| compound | symmetry | system | method | cell volume per atom [Å3/atom] | experiment |
|---|---|---|---|---|---|
| spinel MgIn₂O₄ | - | - | DFT (LDA) | 12.7 | - |
| Cu₃AsS₄ | P4̄3m, no. 215 | under uniaxial strain of +2% in the [110] direction | PET-OMat-S (machine-learned potential) | 18.8 | unstrained Cu3AsS4 (Pmn21): volume 18.37 Å³/atom (diffraction) |
| Sn₅Si₃ | Amm2, no. 38 | - | N12 | 28.4 | - |
| Ca₂PtGaO₆ | R3̄, no. 148 | 16 GPa | DFT (LDA) | 10.2 | - |
| SnCd3SSe3 | R3m | at 0.5 GPa | hybrid DFT (HSE06) | 23.1 | - |
| ZnPI | Cmcm, no. 63 | - | DFT (LDA) | 25.8 | - |
| LiYSTe | P3m1 | - | LDA+SOC | 24.9 | - |
| α-Bi₂O₃ | - | 15 GPa | PET-OMat-S (machine-learned potential) | 14.5 | Bi2O3 (P21/c) at ambient pressure: volume 16.51 Å³/atom (diffraction) |
| Cs2MoOF5 | I4mm | - | BEEF-vdW | 23.2 | - |
| Ta₂Pt₃ | I4/mmm, no. 139 | - | hybrid DFT (HSE06) | 16.4 | - |
| Hf₂ThO₃I₆ | Cm, no. 8 | - | MACE-MPA-0+D3(BJ) (machine-learned potential) | 25.1 | - |
| Nb₄RuMo₃ | P4/mmm, no. 123 | - | r²SCAN+SOC | 16.5 | - |
| In₃Al₂P₄Sb | Imm2, no. 44 | under uniaxial strain of +0.8% in the [100] direction | SevenNet-0 (machine-learned potential) | 25.9 | - |
| Ta₆AlSn | Pm3̄, no. 200 | - | MACE-MPA-0 (machine-learned potential) | 18.0 | - |
| Fe₆Al₃VSi₂ | Cmmm, no. 65 | - | OFR2 | 10.9 | - |
| Hg₂SeTe | P3m1, no. 156 | - | PET-MAD-S 1.6 (machine-learned potential) | 32.6 | - |